First-principles data

Compound, Space group, System, Functional, B0 [GPa], observed
tetragonal Fe₃PtPd, "P4mm, no. 99", -, MACE-MPA-0 (machine-learned potential), 174, -
tetragonal Sn₂CGe, "P-4m2, no. 115", -, PET-OMAD-S (machine-learned potential), 79, -
cubic AlP, "Pa-3, no. 205", -, MACE-MPA-0 (machine-learned potential), 83, AlP (F-43m): bulk modulus 95 GPa
AlBN2, R3m, -, SevenNet-l3i5 (machine-learned potential), 252, -
monoclinic Hf₂Ti₂VN₅, "C2/m, no. 12", -, MACE-MPA-0 (machine-learned potential), 238, -
AuAgHg2, Pmm2, -, MACE-MPA-0 (machine-learned potential), 71, -
PtPb2, I4/mmm, -, PBE+D3(BJ), 57, -
Ga8PAs6Sb, Pmm2, -, PET-OMAD-S (machine-learned potential), 63, -
orthorhombic Fe₂GaB₂, "Cmmm, no. 65", -, MACE-MPA-0 (machine-learned potential), 180, -
B2 ScPd, -, -, MACE-MPA-0 (machine-learned potential), 99, -
cubic Ba₂HfRuO₆, "Fm-3m, no. 225", -, MACE-MPA-0 (machine-learned potential), 167, -
hexagonal Co₄ZnPb, "P-6m2, no. 187", -, PET-OMat-S (machine-learned potential), 127, -
tetragonal ThSbTe, "P4/nmm, no. 129", -, DFT-PBEsol, 78, -
rhombohedral Li₂SnTeO₆, "R3, no. 146", -, MACE-MPA-0+D3(BJ) (machine-learned potential), 137, -
rhombohedral ZrTaHf₂N₄, "R-3m, no. 166", -, PET-OMAD-S (machine-learned potential), 258, -
hexagonal Ir₆PtNi, "P-6m2, no. 187", -, MACE-MPA-0 (machine-learned potential), 326, -
2H-MoTe₂, -, at 1 GPa, rev-vdW-DF2, 49, "MoTe2 (P63/mmc): bulk modulus 39.4 GPa (by x-ray diffraction under pressure, on a powder)"
B2 AlRu, -, -, DFT-PBEsol, 220, bulk modulus 208 GPa
NbZr2W3N6, P3m1, -, MACE-MPA-0 (machine-learned potential), 243, -
trigonal Ga₂AlP₂As, "P3m1, no. 156", -, MACE-MPA-0+D3(BJ) (machine-learned potential), 88, -
monoclinic Pt₂PdNiSi₄, "Pm, no. 6", -, MACE-MPA-0 (machine-learned potential), 171, -
ScGe3B3, R3m, -, PET-OMat-S (machine-learned potential), 87, -
Mo6PbSn, Pm-3, -, PET-OMAD-S (machine-learned potential), 220, -
monoclinic In₃Al₂BP₆, "Cm, no. 8", -, SevenNet-0 (machine-learned potential), 73, -